According to DFT-HSE06, ordered PbS0.2Se0.8 [No. 71] has a ρ of 7.992 g/cm3, a ⟨dNN⟩ of 3.045 Å, a cell length a of 4.329 Å, a b-axis lattice constant of 6.130 Å, a c-axis lattice parameter of 21.67 Å and a ⟨d⟩ from the Pb site to its 6 NNs of 3.064 Å.
According to DFT-PBEsol, C4H7I2NO2 [No. 9] has a ρ of 2.420 g/cm3, a ⟨dNN⟩ of 1.337 Å, a cell length a of 14.68 Å, a b-axis lattice constant of 6.074 Å, a c-axis lattice parameter of 12.48 Å and a conventional unit cell angle β of 118.9 degrees.
At the DFT-r2SCAN level, Ba2LiSr2Zn [No. 38] shows a ρ of 3.235 g/cm3, a ⟨dNN⟩ of 3.279 Å, a cell length a of 4.920 Å, a b-axis lattice constant of 4.758 Å, a c-axis lattice parameter of 22.90 Å and a ⟨d⟩ from the Sr site to its 6 NNs of 3.506 Å.
At the DFT-r2SCAN level, VZr5C6 [C2/m] shows a ρ of 6.468 g/cm3, a ⟨dNN⟩ of 2.269 Å, a cell length a of 5.668 Å, a b-axis lattice constant of 9.819 Å, a c-axis lattice parameter of 5.668 Å and a conventional unit cell angle β of 109.5 degrees.
At the DFT-r2SCAN level, FNa3O4Se [No. 140] shows a ρ of 3.364 g/cm3, a ⟨dNN⟩ of 1.986 Å, a cell length a of 6.469 Å, a c-axis lattice parameter of 10.90 Å and a first-shell ⟨d⟩ at the Na site of 2.529 Å.
At the DFT-PBEsol level, MnNa2SnTe4 [No. 81] shows a ρ of 4.386 g/cm3, a ⟨dNN⟩ of 2.781 Å, a cell length a of 7.431 Å, a c-axis lattice parameter of 10.01 Å and a ⟨d⟩ from the Te site to its 4 NNs of 2.928 Å.
According to DFT-r2SCAN, CuFeS2 (copper iron disulfide) [No. 115] (remark: doubtful) has a ρ of 4.681 g/cm3, a ⟨dNN⟩ of 2.167 Å, a cell length a of 3.616 Å, a c-axis lattice parameter of 4.978 Å and a ⟨d⟩ from the Fe site to its 4 NNs of 2.137 Å. Measurements on it find a = 3.727, c = 5.194 Å (diffraction). Measurements on CuFeS2 (chalcopyrite, I-42d) find a density of 4.1 g/cm³.
According to DFT-PBEsol, C2CoU2 [No. 139] has a ρ of 13.88 g/cm3, a ⟨dNN⟩ of 2.018 Å, a cell length a of 3.450 Å, a c-axis lattice parameter of 11.23 Å and a ⟨d⟩ from the Co site to its 2 NNs of 1.898 Å.
At the DFT-PBEsol level, CoO2Zn [No. 47] shows a ρ of 6.932 g/cm3, a ⟨dNN⟩ of 2.090 Å, a cell length a of 2.886 Å, a b-axis lattice constant of 3.024 Å, a c-axis lattice parameter of 4.291 Å and a ⟨d⟩ from the Co site to its 6 NNs of 2.108 Å.
At the DFT-r2SCAN level, ordered Zr0.5Ti1.5BiP [No. 156] shows a ρ of 7.566 g/cm3, a ⟨dNN⟩ of 2.589 Å, a cell length a of 3.728 Å, a c-axis lattice parameter of 13.03 Å and a ⟨d⟩ from the Zr site to its 3 NNs of 2.577 Å.
At the DFT-r2SCAN level, Co2CuNbTi [No. 40] shows a ρ of 7.970 g/cm3, a ⟨dNN⟩ of 2.434 Å, a cell length a of 5.853 Å, a b-axis lattice constant of 9.588 Å and a c-axis lattice parameter of 9.569 Å.
According to DFT-r2SCAN, Al3PdRh2Zr3 [No. 189] has a ρ of 7.101 g/cm3, a ⟨dNN⟩ of 2.660 Å, a cell length a of 7.139 Å, a c-axis lattice parameter of 3.533 Å and a ⟨d⟩ from the Rh site to its 9 NNs of 2.756 Å.
At the r2SCAN+rVV10 level, Mo3S8V [No. 63] shows a ρ of 4.644 g/cm3, a ⟨dNN⟩ of 2.370 Å, a cell length a of 6.365 Å, a b-axis lattice constant of 11.03 Å and a c-axis lattice parameter of 12.13 Å.
At the DFT-HSE06 level, AsBa2BiLi2 [No. 40] shows a ρ of 5.250 g/cm3, a ⟨dNN⟩ of 2.956 Å, a cell length a of 9.074 Å, a b-axis lattice constant of 16.62 Å and a c-axis lattice parameter of 9.603 Å.
According to DFT-r2SCAN, CrTa8 [No. 139] has a ρ of 15.95 g/cm3, a ⟨dNN⟩ of 2.778 Å, a cell length a of 9.801 Å, a c-axis lattice parameter of 3.250 Å and a ⟨d⟩ from the Ta site to its 14 NNs of 3.019 Å.
According to DFT-PBEsol, F5MgSb [No. 71] has a ρ of 3.870 g/cm3, a cell length a of 3.824 Å, a b-axis lattice constant of 6.613 Å, a c-axis lattice parameter of 8.181 Å and a ⟨d⟩ from the Sb site to its 4 NNs of 2.196 Å.
According to DFT-HSE06, ordered Ga0.4Al0.6Sb [No. 8] has a ρ of 4.714 g/cm3, a ⟨dNN⟩ of 2.663 Å, a cell length a of 14.44 Å, a b-axis lattice constant of 4.359 Å, a c-axis lattice parameter of 10.66 Å and a conventional unit cell angle β of 119.5 degrees.
According to DFT-PBEsol, Cu3FeNi3 [No. 107] has a ρ of 9.222 g/cm3, a ⟨dNN⟩ of 2.465 Å, a cell length a of 2.471 Å, a c-axis lattice parameter of 24.93 Å and a ⟨d⟩ from the Cu site to its 12 NNs of 2.499 Å.
According to DFT-r2SCAN, ordered Mg0.2Cd0.4Zn0.4O [No. 21] has a ρ of 5.649 g/cm3, a ⟨dNN⟩ of 2.019 Å, a cell length a of 4.775 Å, a b-axis lattice constant of 23.67 Å and a c-axis lattice parameter of 4.783 Å.
At the DFT-PBEsol level, GaMnSn [No. 139] (spins alternating (110) planes) shows a ρ of 7.895 g/cm3 and a ⟨dNN⟩ of 2.612 Å.
According to r2SCAN+D3(BJ), BiCu3O4 [No. 194] has a ρ of 7.171 g/cm3, a ⟨dNN⟩ of 2.009 Å, a cell length a of 7.546 Å, a c-axis lattice parameter of 4.354 Å and a ⟨d⟩ from the Bi site to its 4 NNs of 2.214 Å.
At the DFT-r2SCAN level, LaSc3Se6 [Imm2] shows a ρ of 4.805 g/cm3, a ⟨dNN⟩ of 2.681 Å, a cell length a of 7.364 Å, a b-axis lattice constant of 10.16 Å, a c-axis lattice parameter of 6.903 Å and a ⟨d⟩ from the Se site to its 3 NNs of 2.701 Å.
At the DFT-r2SCAN level, As3NbSc2 [No. 139] shows a ρ of 5.779 g/cm3, a ⟨dNN⟩ of 2.678 Å, a cell length a of 3.803 Å, a c-axis lattice parameter of 16.20 Å and a ⟨d⟩ from the Nb site to its 6 NNs of 2.682 Å.
According to DFT-HSE06, Ca2CdO6U [No. 225] has a ρ of 5.807 g/cm3, a ⟨dNN⟩ of 2.241 Å, a cell length a of 8.445 Å and a ⟨d⟩ from the Ca site to its 12 NNs of 2.987 Å.